Simulation summary

TiMo2TaS8 (#187) | r2SCAN+D3(BJ) | lattice constant a: 3.246 Å | lattice constant c: 24.40 Å | density: 5.051 g/cm³ | mean distance to the nearest neighbour: 2.423 Å | shortest distance from S to its first shell of neighbours: 2.409 Å | longest distance from S to its first shell of neighbours: 2.448 Å
Hf4ZrS9Te (#156) | rev-vdW-DF2 | lattice constant a: 3.643 Å | lattice constant c: 29.70 Å | density: 5.942 g/cm³ | mean distance to the nearest neighbour: 2.569 Å
magnesium boronitride (#123), +1% equibiaxial strain in (001) | DFT-HSE06 | lattice constant a: 3.107 Å | lattice constant c: 7.831 Å | density: 2.762 g/cm³ | mean distance to the nearest neighbour: 1.748 Å | shortest distance from N to its first shell of neighbours: 1.339 Å | longest distance from N to its first shell of neighbours: 2.197 Å; vs measured: Mg3BN3 (tetragonal, high-pressure phase): density 2.8 g/cm³ (calculated from lattice parameters)
Pd9Ni2Te (#123) | DFT-PBEsol | lattice constant a: 3.897 Å | lattice constant c: 11.51 Å | density: 11.43 g/cm³ | mean distance to the nearest neighbour: 2.681 Å
Pt2S3Te (#2), at a pressure of 1 GPa | DFT-PBEsol | lattice constant a: 6.074 Å | lattice constant b: 6.235 Å | lattice constant c: 7.350 Å | density: 8.832 g/cm³ | mean distance to the nearest neighbour: 2.424 Å | shortest distance from Pt to its first shell of neighbours: 2.376 Å
BaSnBi2 (#63), +2% equibiaxial strain in (100) | DFT-r2SCAN | lattice constant a: 4.758 Å | lattice constant b: 12.80 Å | lattice constant c: 9.380 Å | density: 7.837 g/cm³ | mean distance to the nearest neighbour: 3.322 Å | shortest distance from Ba to its first shell of neighbours: 3.599 Å
HfTaNbWC4 (#8), ε_[001] = -1%, uniaxial | DFT-r2SCAN | lattice constant a: 10.52 Å | lattice constant b: 3.171 Å | lattice constant c: 5.431 Å | density: 12.72 g/cm³ | mean distance to the nearest neighbour: 2.204 Å | shortest distance from Ta to its first shell of neighbours: 2.201 Å
titanium (#166) | DFT-r2SCAN | lattice constant a: 2.927 Å | lattice constant c: 21.07 Å | density: 4.577 g/cm³ | mean distance to the nearest neighbour: 2.875 Å | shortest distance from Ti to its first shell of neighbours: 2.875 Å | longest distance from Ti to its first shell of neighbours: 2.927 Å; vs measured: Ti (phase not stated): density 4.51 g/cm³ (one of several solid forms)
MgPb2ZnTe4 (#82) | DFT-PBEsol | lattice constant a: 6.864 Å | lattice constant c: 12.79 Å | density: 5.592 g/cm³ | mean distance to the nearest neighbour: 2.781 Å
Hf4AlC2Te (#187) | DFT-PBEsol | lattice constant a: 3.361 Å | lattice constant c: 13.69 Å | density: 11.07 g/cm³ | mean distance to the nearest neighbour: 2.449 Å
C2H9N5S7 (#2) | r2SCAN+D3(BJ) (remark: doubtful) | lattice constant a: 4.155 Å
Zr12AlGaO2 (R-3) | DFT-r2SCAN | lattice constant a: 8.476 Å | lattice constant c: 15.24 Å | density: 6.429 g/cm³ | mean distance to the nearest neighbour: 2.370 Å | shortest distance from O to its first shell of neighbours: 2.270 Å | longest distance from O to its first shell of neighbours: 2.273 Å
PdSn4 (#68), +2% equibiaxial strain in (001) | DFT-r2SCAN | lattice constant a: 6.612 Å | lattice constant b: 11.90 Å | lattice constant c: 6.223 Å | density: 7.884 g/cm³ | mean distance to the nearest neighbour: 2.816 Å | shortest distance from Sn to its first shell of neighbours: 2.816 Å; vs measured: PdSn4 (Ccce): a = 6.442, b = 11.445, c = 6.389 Å (diffraction, on the paper's own axes)
Mn3Co5Pd2 (#156) | DFT-PBEsol | lattice constant a: 2.533 Å | lattice constant c: 20.13 Å | density: 9.981 g/cm³ | mean distance to the nearest neighbour: 2.431 Å
Ga2S3 (I41md), +2% uniaxial strain along [001] | DFT-HSE06 | lattice constant a: 6.767 Å | lattice constant c: 10.92 Å | density: 3.129 g/cm³ | mean distance to the nearest neighbour: 2.250 Å | shortest distance from S to its first shell of neighbours: 2.216 Å | longest distance from S to its first shell of neighbours: 2.346 Å; vs measured: unstrained Ga2S3 (Cc): density 3.6 g/cm³
Ag4Al5 (#2) | DFT-r2SCAN | lattice constant a: 4.965 Å | lattice constant b: 4.987 Å | lattice constant c: 7.325 Å | density: 6.377 g/cm³ | mean distance to the nearest neighbour: 2.753 Å